{"formula": "Co5Pd2", "sg": "C2/m", "xc": "PBEsol", "bulk modulus B_0 [GPa]": 224}
{"formula": "Sc2Ag2C", "sg": "R-3m, No. 166", "xc": "PET-OMAD-S (machine-learned potential)", "bulk modulus B_0 [GPa]": 83}
{"formula": "YCuOSe", "sg": "P4/nmm, No. 129", "xc": "SevenNet-0 (machine-learned potential)", "bulk modulus B_0 [GPa]": 85}
{"formula": "HfTa4C5", "sg": "I4/m", "xc": "PBEsol", "bulk modulus B_0 [GPa]": 326}
{"formula": "KGeH3", "sg": "P21/m", "xc": "r²SCAN", "bulk modulus B_0 [GPa]": 13}
{"formula": "AlB7Sb8", "sg": "Imm2", "xc": "PET-OMat-S (machine-learned potential)", "bulk modulus B_0 [GPa]": 77}
{"formula": "Hf2WAl2Ga", "sg": "C2/m, No. 12", "xc": "PBEsol", "bulk modulus B_0 [GPa]": 154}
{"formula": "ZrRuNiIn", "sg": "F-43m", "xc": "PBEsol", "bulk modulus B_0 [GPa]": 174}
{"formula": "SrAuZnSi2", "sg": "I-4m2, No. 119", "xc": "SevenNet-l3i5 (machine-learned potential)", "bulk modulus B_0 [GPa]": 74}
{"formula": "CaCu3SiGe3O12", "sg": "R-3", "xc": "HSE06", "bulk modulus B_0 [GPa]": 247}
{"formula": "PdPt5Ge3", "sg": "Amm2, No. 38", "xc": "r²SCAN", "bulk modulus B_0 [GPa]": 194}
{"formula": "BaCa2Zn11", "sg": "Immm", "xc": "SevenNet-0 (machine-learned potential)", "bulk modulus B_0 [GPa]": 46}
{"formula": "Fe2Co2Ge", "sg": "R-3m, No. 166", "xc": "PBEsol", "bulk modulus B_0 [GPa]": 208}
{"formula": "TaNb2Al9", "sg": "C2/m, No. 12", "xc": "PET-OMat-S (machine-learned potential)", "bulk modulus B_0 [GPa]": 125}
{"formula": "Y4Fe4InGa", "sg": "C2/m", "xc": "HSE06", "bulk modulus B_0 [GPa]": 86}
{"formula": "PdIn3", "sg": "Cmcm, No. 63", "xc": "PET-OMat-S (machine-learned potential)", "bulk modulus B_0 [GPa]": 59}
{"formula": "trigonal barium silicide", "sg": "P-3m1, No. 164", "xc": "PBEsol", "bulk modulus B_0 [GPa]": 56, "lab value": "BaSi2 (Pnma): bulk modulus 27.9 GPa"}
{"formula": "Co3Ni4Al7", "sg": "P4mm", "xc": "PET-OMat-S (machine-learned potential)", "bulk modulus B_0 [GPa]": 164}
{"formula": "Ti2CoPd", "sg": "Cmmm", "xc": "SevenNet-l3i5 (machine-learned potential)", "bulk modulus B_0 [GPa]": 137}
{"formula": "K2SrZn2S4", "sg": "C2/m, No. 12", "xc": "PBEsol", "bulk modulus B_0 [GPa]": 25}
{"formula": "Nb2Co7", "sg": "C2/m", "xc": "PET-OMat-S (machine-learned potential)", "remark": "doubtful", "bulk modulus B_0 [GPa]": 187}
{"formula": "Zr2Ru3NiGe3", "sg": "Amm2", "xc": "PET-OMat-S (machine-learned potential)", "bulk modulus B_0 [GPa]": 177}
{"formula": "Hf4FeZn", "sg": "P4/mmm, No. 123", "xc": "PBEsol", "bulk modulus B_0 [GPa]": 132}
{"formula": "SrPtTe", "sg": "Cmcm, No. 63", "xc": "PET-MAD-S 1.6+D3(BJ) (machine-learned potential)", "bulk modulus B_0 [GPa]": 68}